cubic dilithium sulfide
functional: HSE06@PBE
calculated VBM–CBM gap: 4.3 eV

CdMg2N2 [P-3m1]
functional: GW (G₀W₀@PBE)
calculated VBM–CBM gap: 0.9 eV

MgZnO2 [P4/mmm], (001) in-plane biaxial strain of +2.4%, no out-of-plane cell relaxation
functional: GW (G₀W₀@PBE)
calculated VBM–CBM gap: 2.9 eV
experiment: MgZnO2 (alloy, P63mc): band gap = 4.5 eV (film)

zinc-blende gallium monophosphide [F-43m]
functional: HSE06
calculated VBM–CBM gap: 2.3 eV
experiment: band gap = 2.26 eV (zinc blende, indirect)

Be3CdTe4 [P-43m]
functional: HSE06@PBE
calculated VBM–CBM gap: 2.5 eV

BAlPSb [P3m1]
functional: HSE06@PBE
calculated VBM–CBM gap: 1.2 eV

2H-silver gallate
functional: optB88-vdW
calculated VBM–CBM gap: 0.8 eV
experiment: AgGaO2 (3-layer polytype, R-3m): band gap = 2.5 eV (powder, diffuse reflectance)

rock-salt PbTe [Fm-3m]
functional: PBE0
calculated VBM–CBM gap: 1.6 eV
experiment: band gap = 0.29 eV (cubic, 300 K)

naquite (iron monosilicide), at p = 16 GPa
functional: PBE0
remark: doubtful
calculated VBM–CBM gap: 1.8 eV
experiment: FeSi (P213) at ambient pressure: band gap = 0.06 eV (electrical transport)

TiSi2C3 [P3m1], -0.75% (0001) biaxial strain
functional: LDA
calculated VBM–CBM gap: 1.1 eV

AlBAs2 [P-4m2], +2% (001) biaxial strain
functional: WC
calculated VBM–CBM gap: 0.6 eV

CuInTe2 [I-42d], at 6 GPa
functional: LDA
calculated VBM–CBM gap: 0.4 eV
experiment: CuInTe2 (I-42d) at ambient pressure: band gap = 0.95 eV

zinc-blende boron monophosphide [F-43m], uniaxial strain ∥ [111]: -2.4%
functional: PBE0
calculated VBM–CBM gap: 2.6 eV
experiment: unstrained BP (F-43m): band gap = 2.0 eV (298 K)

β-sodium azide, uniaxial strain ∥ [11-20]: +2%
functional: HSE06@PBE
remark: doubtful: the cells may differ in a second way, such as a distortion that only some of them made, so their differences needn't come from the stated change
calculated VBM–CBM gap: 5.3 eV

rock-salt BaTe [Fm-3m], +0.75% uniaxial strain along [110]
functional: PBEsol
calculated VBM–CBM gap: 1.4 eV

fcc platinum, -1.5% (001) biaxial strain
functional: r²SCAN
calculated VBM–CBM gap: 0.0 eV
experiment: unstrained Pt (Fm-3m): band gap = 0 eV (a metal, no gap)

TiPtCoAl [P4mm]
functional: PBEsol
calculated VBM–CBM gap: 0.0 eV

B1 strontium monosulfide, uniaxial strain ∥ [111]: +1.2%
functional: GW (G₀W₀@PBE)
calculated VBM–CBM gap: 3.9 eV
experiment: unstrained SrS (rock salt, Fm-3m): band gap = 4.3 eV (indirect)

rock-salt barium monosulfide [Fm-3m], -0.8% (110) biaxial strain
functional: HSE06
calculated VBM–CBM gap: 3.1 eV
experiment: unstrained BaS (NaCl structure, Fm-3m): band gap = 3.81 eV (2 K, indirect, X-Gamma)

orthorhombic iron diselenide
functional: HSE06
calculated VBM–CBM gap: 1.5 eV
experiment: band gap = 1.0 eV (orthorhombic)

Zn2SSe [P3m1], -1.5% biaxial strain in the (0001) plane, other dimensions held
functional: HSE06@PBE
calculated VBM–CBM gap: 2.7 eV

rock-salt zinc monoxide
functional: GW (G₀W₀@LDA)
calculated VBM–CBM gap: 2.6 eV
experiment: ZnO (wurtzite, P63mc): band gap = 3.37 eV

β-copper(I) antimonide
functional: SCAN
calculated VBM–CBM gap: 0.0 eV

zinc-blende cadmium(II) telluride [F-43m]
functional: HSE06@PBE
calculated VBM–CBM gap: 1.5 eV
experiment: band gap = 1.5 eV (zinc blende, 300 K, photoreflectance)

ScInN2 [R3m], at 10 GPa
functional: r2SCAN+rVV10
calculated VBM–CBM gap: 1.8 eV

Mn2B [I4/mcm]
functional: PBEsol
calculated VBM–CBM gap: 0.0 eV
experiment: Mn2B (phase not stated): band gap = 0 eV (a metal, no gap)

rutile tin(IV) oxide
functional: HSE06@PBE
calculated VBM–CBM gap: 2.7 eV
experiment: band gap = 3.6 eV (tetragonal)

MgBe2N2 [P-3m1], uniaxial strain ∥ [0001]: -1%
functional: PBE0
calculated VBM–CBM gap: 6.2 eV

antifluorite Rb2S [Fm-3m], +2.25% uniaxial strain along [001]
functional: HSE06@PBE
calculated VBM–CBM gap: 2.9 eV

Au2S [Pn-3m], +2% biaxial strain in the (001) plane, other dimensions held
functional: HSE06@PBE
calculated VBM–CBM gap: 2.8 eV

B1 sodium iodide
functional: PBEsol
calculated VBM–CBM gap: 3.6 eV
experiment: band gap = 5.8 eV

OsAs2 [Pnnm], with the lattice vectors of FeAs2
functional: HSE06
calculated VBM–CBM gap: 1.4 eV
experiment: unstrained OsAs2 (Pnnm): optical gap = 0.9 eV (298 K, approximate, diffuse reflectance)